First-principles data

At the r2SCAN level, TaRuSi (Ima2) shows a mass per unit volume of 11.82 g/cm^3, a formation energy ΔEcp relative to the most competing phases of 28 meV/atom, a cohesive energy Ec of 6.99 eV atom⁻¹ and a density of states at the Fermi level of 0.58 per eV per atom. At the a hydrogen-like model (on r2SCAN's band mass) level, a H interstitial (Hᵢ) in lead(IV) sulfide (PbS₂) (I4/mcm) (remark: a hydrogen-like estimate) shows a donor level below the CBM of 0.00 eV and a min(ET − EV, EC − ET) for the deepest defect level of 0.00 eV. At the r2SCAN level, α-hafnium tungstate shows a shear modulus G of 34 GPa and an elastic modulus of 93 GPa. At the r2SCAN+rVV10 level, BSZr₂ MAX phase shows an elongation of the equilibrium crystal shape of 1, an equilibrium morphology flatness of 1.02, a Wulff area fraction of the main facet family of 42 %, a Wulff-averaged surface energy of 2.024 J m-2, a formation energy ΔEf for a 5 nm crystallite of -1.140 eV atom⁻¹ and a degree of sphericity of the equilibrium crystal habit of 0.94. At the r2SCAN+rVV10 level, NiPd2Te2 (Ibam) shows a mass per unit volume of 9.53 g/cm^3, a formation energy ΔEcp relative to the most competing phases of 3 meV/atom, a cohesive energy Ec of 4.07 eV atom⁻¹ and a density of states at the Fermi level of 0.54 per eV per atom. According to r2SCAN, CoGdIn₅ (P4/mmm) has a total magnetic moment per atom of 0.00 μB/atom. At the r2SCAN, against HSE06's band edges level, interstitial Zn in Ca3Mg2Cu2P4 (P-3m1) shows a donor level below the CBM of 0.73 eV and a min(ET − EV, EC − ET) for the deepest defect level of 0.23 eV. At the HSE06 level, M-yttrium tantalate shows a calculated minimum direct band gap of 5.92 eV, a mass per unit volume of 7.56 g/cm^3 and a formation energy ΔEcp relative to the most competing phases of 6 meV/atom. In the lab, it shows an optical gap of 5.0 eV (single crystal, absorption edge from Tauc plots of polarized transmittance). In the lab, YTaO4 (phase not stated) shows a density of 7.5 g/cm³ (Nb-activated phosphor). At the r2SCAN level, Fe₂Se₃V (Cmcm) (elements: metals) shows an E_form of the lowest-energy stoichiometric antisite pair of 0.08 eV. At the r2SCAN+rVV10 level, BrGaSr₂ (P2₁/m) shows a volume per atom of 31.5 Å^3/atom. At the HSE06 level, O₄PbTi (I4₁md) (carriers: electrons) shows a HSE06 minimum same-k energy spacing from the lowest conduction band to the next near the conduction band minimum (up to 5 eV) of 0.02 eV. At the r2SCAN level, Nd₂O₂Sb (I4/mmm) (remark: 4f moments left out) shows a total magnetic moment per atom of 0.00 μB/atom. According to r2SCAN, lithium zinc germanate (Li₂ZnGeO₄) (Pc) has a shear modulus G of 45 GPa and an elastic modulus of 117 GPa. At the r2SCAN level, N₆Nb₃Ti (P2₁/m) shows a volume per atom of 10.6 Å^3/atom. According to r2SCAN, the (01-12) surface of Sb3Te2 (R-3m) has a surface formation energy of 0.10 J m-2. According to r2SCAN+rVV10, Sc8Te (I4/mmm) has an elongation of the equilibrium crystal shape of 1.05, an equilibrium morphology flatness of 1, a Wulff-averaged surface energy of 1.042 J m-2, a formation energy ΔEf for a 5 nm crystallite of 0.017 eV atom⁻¹ and a degree of sphericity of the equilibrium crystal habit of 0.92. At the QSGW with the vertex level, OSr₂Te (P4/nmm) shows a bandgap Eg (QSGW + vertex) of 3.99 eV and an Eg^dir (QSGW + vertex) of 3.99 eV. At the r2SCAN level, Bi₂CaMg₂ (P3m1) shows a mass per unit volume of 5.52 g/cm^3 and a cohesive energy Ec of 2.49 eV atom⁻¹. As measured, Bi2CaMg2 (Al2CaSi2 type, P-3m1) has a density of 5.8 g/cm³ (direct density measurement). According to r2SCAN+U, spinel magnesium ferrite has a volume per atom of 10.8 Å^3/atom. Experimentally, MgFe2O4 (Fd-3m) has a volume of 10.43 Å³/atom (diffraction). At the an estimate of Ce³⁺'s light (r2SCAN+U ΔSCF and a learned potential's force constants) level, Sr6ZrO8 (Fm-3m) shows an estimated Stokes shift of the Ce³⁺ emission of 0.28 eV and an estimated PL linewidth of each Ce(III) doublet component at T = 300 K of 216 meV. According to r2SCAN, the Se₄Tb₅ (0001) surface (R3̄m) has an electron work function of 3.48 eV. According to r2SCAN, the B₄GdMn (110) surface (Pbam) has an electron work function of 3.56 eV. At the r2SCAN level, HfN₃Zr₂ (P3̄m1) shows a volume per atom of 11.9 Å^3/atom. According to PBEsol, the (110) surface of TiTc2Sb (Fm-3m) has a surface formation energy of 2.19 J m-2. According to r2SCAN, CaSiSr (Pnma) has a bulk modulus B of 37 GPa. According to r2SCAN, a neutral O monovacancy (V_O) in magnesium zirconate (MgZrO₃) (R3c) (O-rich) has a defect formation enthalpy ΔHf of 7.14 eV. At the r2SCAN level, FeSiTa (Pnma) (no spin) shows a calculated E_gap of 0.00 eV. At the RPBE level, the B₂Pd₁₃ (011̄) surface (P1̄) shows an electron work function of 4.40 eV. According to r2SCAN, B2 AuCd (Pm-3m) has a shear modulus G of 15 GPa and an elastic modulus of 42 GPa. At the r2SCAN level, yttrium nitride (YN) (F4̄3m) shows a volume per atom of 18.3 Å^3/atom. As measured, YN (Fm-3m) has a volume of 14.50 Å³/atom (diffraction). At the r2SCAN level, AlBi₇O₇₂V₂₄ (C2) shows a volume per atom of 14.8 Å^3/atom. At the optB86b-vdW level, rhombohedral Bi2Te3 (R-3m) shows a mass per unit volume of 7.66 g/cm^3 and a formation energy ΔEcp relative to the most competing phases of -55 meV/atom. In the lab, it shows a density of 7.7 g/cm³ (tetradymite).